Calculated properties

Pt$_{2}$ZrSe$_{3}$Te$_{3}$ (No. 8), indium incorporated on the platinum sublattice (InPt) (6-fold site), 25% In by vdW-DF2 → density of states within about 0.4 eV of the Fermi level 0.358 states/eV per atom
Ir$_{3}$RuO$_{8}$ (No. 65) by DFT-PBEsol → density of states within about 0.4 eV of the Fermi level 0.485 states/eV per atom
WReO6 (P4/mmm), Nb substituting for W, 1 in 4 by DFT-PBEsol (remark: doubtful) → density of states within about 0.4 eV of the Fermi level 0.154 states/eV per atom
MoTaC$_{2}$ (No. 187), niobium incorporated on the tantalum sublattice (NbTa), 25% Nb by DFT-r2SCAN → density of states within about 0.4 eV of the Fermi level 0.500 states/eV per atom
tetragonal europium iron arsenide (I4/mmm, no. 139) by r2SCAN+rVV10 → density of states within about 0.4 eV of the Fermi level 1.346 states/eV per atom, spin polarisation near the Fermi level 36.03 %, largest spin moment on one atom 6.728 μB [lab value: ordered moment = 6.8 μB (for Eu, in the orthorhombic phase that it takes on cooling)]
CuAl$_{2}$ (No. 164), lithium incorporated on the copper sublattice (LiCu), under +2% of biaxial strain in the (0001) plane ({111} on the underlying cubic axes), 1 in 9 by DFT-PBE → density of states within about 0.4 eV of the Fermi level 0.307 states/eV per atom
VSi$_{2}$ (No. 151) by DFT-r2SCAN → density of states within about 0.4 eV of the Fermi level 0.438 states/eV per atom
Al$_{2}$Ti$_{4}$CN (No. 164), tin incorporated on the aluminum sublattice (SnAl), 1 in 8 by optB88-vdW → density of states within about 0.4 eV of the Fermi level 0.427 states/eV per atom